First-principles data

Within BEEF-vdW, NaClF6 (space group R-3m) is found to have a volume of 15.1 Å³ per atom.

Ru2Co3Si10 (space group R-3m) (at a pressure of 10 GPa) was studied in DFT-PBEsol, where its volume equals 12.8 Å³ per atom.

Sc2Ti2O7 (space group Fd-3m) was studied in rigid-ion Morse (force field), where its volume equals 11.1 Å³ per atom.

ordered Co2Ge0.5Si0.5 (space group P4/mmm) was studied in DFT-r2SCAN, where its volume equals 12.5 Å³ per atom.

Cu6MgGe (space group Cmmm) (Cmmm-ordered) was studied in PET-OMat-S (machine-learned potential), where its volume equals 13.0 Å³ per atom.

Within DFT-HSE06, MnCo2Fe9 (space group P4/mmm) (remark: doubtful: the cell isn't fully relaxed) is found to have a volume of 12.8 Å³ per atom.

Within PET-MAD-S 1.6 (machine-learned potential), Rb2AgLaCl6 (space group Fm-3m) is found to have a volume of 32.4 Å³ per atom.

Na5HCl4 (space group I4/mmm) was studied in DFT-r2SCAN, where its volume equals 20.8 Å³ per atom.

AlTi4W5 (space group P4/mmm) was studied in DFT-HSE06, where its volume equals 15.7 Å³ per atom.

silver hexachlororhenate (space group Fm-3m) was studied in MACE-MPA-0 (machine-learned potential), where its volume equals 24.5 Å³ per atom. Experimentally, Ag2ReCl6 (R-3) has a volume of 23.19 Å³/atom (293 K, diffraction).

In3PAsSb (space group Pm) (-2% (001) biaxial strain) was studied in PET-OMAD-S (machine-learned potential), where its volume equals 28.4 Å³ per atom.

CaLaFe4Si4 (space group P4/mmm) was studied in SevenNet-0 (machine-learned potential), where its volume equals 15.8 Å³ per atom.

CoNi4Cu3 (space group P2/m) (+2% (001) biaxial strain) was studied in EAM (force field), where its volume equals 11.6 Å³ per atom.

Within DFT-PBEsol, TiCu2Ga5 (space group I4/mmm) (-1% (001) biaxial strain) is found to have a volume of 14.2 Å³ per atom.

Within DFT-r2SCAN, NbAl6 (space group C2/m) (uniaxial strain ∥ [001]: +1.6%) is found to have a volume of 16.5 Å³ per atom.

ordered CuZn0.5Cd0.5GaS3 (space group P1) (+2.4% (001) biaxial strain) was studied in DFT-r2SCAN, where its volume equals 20.4 Å³ per atom.

VRu3 (space group P63/mmc) was studied in DFT-r2SCAN, where its volume equals 13.4 Å³ per atom.

Within r2SCAN+D3(BJ), C5H13N3O3 (space group P-1) is found to have a volume of 8.7 Å³ per atom. Experiment gives it a volume of 9.02 Å³/atom (120 K, diffraction).

Ta2MnPd9 (space group I4/mmm) was studied in DFT-PBEsol (remark: not the ground state), where its volume equals 14.8 Å³ per atom.

CaNb2Se6 (space group C2/m) was studied in MACE-MPA-0 (machine-learned potential), where its volume equals 28.4 Å³ per atom.

Within rev-vdW-DF2, Mo2VReS8 (space group Imm2) (+2.4% biaxial strain in the (010) plane) is found to have a volume of 18.2 Å³ per atom.

Within SCAN+rVV10, SrAg6Si2 (space group P4/mmm) is found to have a volume of 18.5 Å³ per atom.

Mg3In2O6 (space group R3m) was studied in DFT-r2SCAN, where its volume equals 12.7 Å³ per atom.

Within DFT-PBEsol, ScIn2SiSe2 (space group C2/c) (at a pressure of 1 GPa) is found to have a volume of 22.5 Å³ per atom.

WMo5 (space group P-3m1) was studied in PET-OMAD-S (machine-learned potential), where its volume equals 15.4 Å³ per atom.

Y2PdAg (space group Fm-3m) was studied in AM05, where its volume equals 21.9 Å³ per atom.

ordered Sn0.5Ge0.5InP2 (space group Fmm2) (+1.5% (001) biaxial strain) was studied in PET-OMAD-S (machine-learned potential), where its volume equals 23.7 Å³ per atom.

Within DFT-PBEsol, Nb2TiCrN4 (space group Imma) is found to have a volume of 9.7 Å³ per atom.

Within WC, CrGaB2O6 (space group R-3) (+2.25% uniaxial strain along [0001]) is found to have a volume of 8.8 Å³ per atom.

TiCo2NiSi5 (space group P3m1) was studied in GFN1-xTB (tight binding), where its volume equals 14.1 Å³ per atom.

Within MACE-MPA-0 (machine-learned potential), MnNi5Cu2 (space group I4/mmm) (at 8 GPa) is found to have a volume of 11.0 Å³ per atom.

ordered Si0.3Ge0.7 (space group I-4m2) (uniaxial strain ∥ [100]: +0.8%) was studied in DFT-PBEsol, where its volume equals 22.0 Å³ per atom.